Computed values

r2SCAN + spin-orbit coupling gives PBr3 (space group Pnma) a r2SCAN gap with the coupling of 3.28 eV.

r2SCAN + spin-orbit coupling predicts that Cs2RbTaPo4 (space group I-42m) has a r2SCAN gap with the coupling of 1.00 eV.

r2SCAN + spin-orbit coupling gives CuSbS2 (space group Cc) a r2SCAN gap with the coupling of 0.95 eV. When CuSbS2 (Pnma) is measured, the band gap is 1.5 eV (direct, p-type).

r2SCAN + spin-orbit coupling predicts that Pb6In10S21 (space group C2/m) has a r2SCAN gap with the coupling of 1.30 eV.

r2SCAN + spin-orbit coupling gives Tl3Sr2PaO6 (space group C2/m) a r2SCAN gap with the coupling of 2.12 eV.

r2SCAN + spin-orbit coupling gives L-Mg2NF a r2SCAN gap with the coupling of 2.91 eV.

r2SCAN + spin-orbit coupling gives HfTiO4 (space group I41/a) a r2SCAN gap with the coupling of 3.70 eV. In experiments on HfTiO4 (orthorhombic, Pbcn), the optical gap is 3.42 eV (nanostructure, nanocrystalline sputtered film, allowed indirect transition, optical transmission).

r2SCAN + spin-orbit coupling predicts that BaGeMoO6 (space group P312) has a r2SCAN gap with the coupling of 2.03 eV.

r2SCAN + spin-orbit coupling gives 2H-LiNbS2 a r2SCAN gap with the coupling of 0.82 eV.

r2SCAN + spin-orbit coupling predicts that K2BiInO4 (space group P2/m) has a r2SCAN gap with the coupling of 1.74 eV.

r2SCAN + spin-orbit coupling gives Sn2ICl3 (space group C2/m) a r2SCAN gap with the coupling of 2.56 eV.

r2SCAN + spin-orbit coupling predicts that hexagonal CdTe has a r2SCAN gap with the coupling of 1.01 eV. Measurements on CdTe (P63mc) find a band gap of 1.47 eV (film, UV-Vis absorption).

r2SCAN + spin-orbit coupling gives RbSn2BrCl4 (space group I4/mcm) a r2SCAN gap with the coupling of 2.82 eV.

r2SCAN + spin-orbit coupling predicts that RbBa2Cl5 (space group Immm) has a r2SCAN gap with the coupling of 5.07 eV.

r2SCAN + spin-orbit coupling predicts that K3Tl(SeO3)2 (space group P-3) has a r2SCAN gap with the coupling of 3.14 eV.

r2SCAN + spin-orbit coupling predicts that C9H18CoN3OS2 (space group P-1) has a r2SCAN gap with the coupling of 1.46 eV.

r2SCAN + spin-orbit coupling gives Rb4RhSbCl12 (space group P4/mmm) a r2SCAN gap with the coupling of 0.10 eV.

r2SCAN + spin-orbit coupling predicts that Ba(N3)Br (space group P21/m) has a r2SCAN gap with the coupling of 4.33 eV.

r2SCAN + spin-orbit coupling predicts that Ba3Sr4Sn4 (space group Immm) has a r2SCAN gap with the coupling of 0.22 eV.

r2SCAN + spin-orbit coupling predicts that MgGa2Br4 (space group C2/m) has a r2SCAN gap with the coupling of 2.83 eV.

r2SCAN + spin-orbit coupling gives Li2CaThCl8 (space group P-1) a r2SCAN gap with the coupling of 4.61 eV.

r2SCAN + spin-orbit coupling gives Zn3SnS2F6 (space group P-3m1) a r2SCAN gap with the coupling of 3.73 eV.

r2SCAN + spin-orbit coupling predicts that NaAt·2H2O (space group P-1) has a r2SCAN gap with the coupling of 2.88 eV.

r2SCAN + spin-orbit coupling gives LaTiSbO6 (space group P312) a r2SCAN gap with the coupling of 3.47 eV.